Simulation summary

Crystal	Symmetry	System	Method	Remark	Result	measured
KO₈	I4mm	-	HSE	-	computed energy gap 0.00 eV	-
BaNb₂O₆	C2/m	-	HSE	without LO-TO splitting	maximum zone-center phonon frequency (no LO-TO splitting) 875 cm^-1	-
HfRu2As2	I4/mmm	-	PET-MAD-S 1.6 (machine-learned potential)	-	bulk modulus 181 GPa	-
La₅AuS₈	I-4	-	TASK	-	computed energy gap 1.58 eV	-
TiNiSi4	R-3m	-0.75% uniaxial strain along [11-20]	LDA	-	density of electronic states g(E) within roughly 0.2 eV on either side of the Fermi level 0.357 states/eV per atom; energy relative to the unstrained structure 0.419 meV atom⁻¹; σ (uniaxial, tension positive) -1.280 GPa	-
CsScCdBr₆	P312	-	MACE-MPA-0 (machine-learned potential)	-	atomic volume 41.4 Å^3/atom	-
Pb₂Si	I-4m2	-	PET-OMat-S (machine-learned potential)	-	ΔH_f 0.41 eV/atom	-
In₂Al₅As₆Sb	R3m	-0.75% biaxial strain in the (0001) plane	sX-LDA	doubtful: the gap is so narrow that the bands may be crossed or inverted	computed energy gap 0.02 eV	-
TaNbCN	Pmm2	on the lattice of TaWCN	r²SCAN	-	average nearest-neighbour interatomic distance 2.199 Å; average nearest-neighbor distance at the 6-coordinate Nb site 2.227 Å	-
Mg₃BN₃	P6₃/mmc	-	rVV10	-	atomic volume 12.7 Å^3/atom	volume = 12.46 Å³/atom (diffraction)
MgGa2Se4	I-42m	-	GGA-PBEsol	doubtful	ε(0) 10.1	-
Zr3HfZn4	P4/mmm	-	GGA-PBEsol	without LO-TO splitting	maximum zone-center phonon frequency (no LO-TO splitting) 196 cm^-1	-
CaIn2O4	Fd-3m	-3.6% biaxial strain in the (001) plane	DD-RSH-CAM	-	computed energy gap 4.99 eV	unstrained CaIn2O4 (orthorhombic, Pnma): band gap = 3.88 eV (powder, diffuse reflectance)
Ca₂La₄Sn₂AsN	I4/mmm	-	HISS	-	atomic volume 29.9 Å^3/atom	-
Ca₂Y₂AgAuTe₆	Amm2	-	HSEsol	-	computed min. direct gap 1.452 eV	-
Cu₂CdVS₂Se₂	Fmm2	on the lattice of Cu2CdSnS2Se2	LDA	-	total magnetic moment per atom 0.12 μ_B/atom	-
LiAlGe	F-43m	-	r2SCAN+D3(BJ)	-	computed min. direct gap 2.029 eV	-
AlNbO₄	F-43m	on the lattice of AlVO4	HISS	-	computed energy gap 7.45 eV	-
WAu₅	Cmmm	on the lattice of WIr5	PET-OMAD-S (machine-learned potential)	without LO-TO splitting	maximum zone-center phonon frequency (no LO-TO splitting) 225 cm^-1	-
ordered KCuSe₀.₂₅S₀.₇₅	Imm2	-	PET-OMAD-S+D3(BJ) (machine-learned potential)	without LO-TO splitting	maximum zone-center phonon frequency (no LO-TO splitting) 340 cm^-1	-
L12 HfPt₃	Pm-3m	-	GW (G₀W₀@PBEsol)	-	density of electronic states g(E) within roughly 0.2 eV on either side of the Fermi level 0.050 states/eV per atom	-
La₂Pd₂PSbO₂	P4mm	-	r²SCAN	-	atomic volume 19.3 Å^3/atom	-
TaGe₂	I4/mmm	-	HISS+SOC	-	atomic volume 15.8 Å^3/atom	TaGe2 (P6222): volume = 15.79 Å³/atom (diffraction)
Sr8Pt2PdAu	P-1	-	GAM	-	density of electronic states g(E) within roughly 0.4 eV on either side of the Fermi level 0.634 states/eV per atom; energy of mixing ΔE_mix (reference states: Sr₄PtPd and Sr₄PtAu, both in space group C2/m) -2.076 meV atom⁻¹	-
ordered Mg₀.₇₅Zn₀.₂₅S₀.₅Te₀.₅	Pmm2	-	OFR2	doubtful	hole conductivity effective mass (directional harmonic mean) 0.756 m₀	-
rhombohedral Sb	R-3m	-	GGA-PBEsol	-	wavenumber of the lowest-lying optical phonon at the Brillouin zone centre (negative if imaginary) 94.77 cm^-1	-
KIrF₆	R-3m	-	mTASK	-	maximum local spin moment 1.431 μB	-
Zr₂Si	I4/mcm	on the lattice of Zr2Ge	PET-MAD-S 1.6 (machine-learned potential)	without LO-TO splitting	maximum zone-center phonon frequency (no LO-TO splitting) 306 cm^-1	-
NiBi₂	C2/m	at 0.5 GPa	GGA-PBEsol	without LO-TO splitting	maximum zone-center phonon frequency (no LO-TO splitting) 218 cm^-1	-
HfAuAl	F-43m	-	PBEsol0	-	wavenumber of the lowest-lying optical phonon at the Brillouin zone centre (negative if imaginary) 170.0 cm^-1	-
ordered AlP₀.₂As₀.₂Sb₀.₆	Imm2	at 3 GPa	MS0	-	atomic volume 25.3 Å^3/atom	-
InSn	P4/mmm	+1% uniaxial strain along [100]	LDA	doubtful: the k-mesh, or the interpolation on it, may be too coarse; without LO-TO splitting	maximum zone-center phonon frequency (no LO-TO splitting) 93 cm^-1	-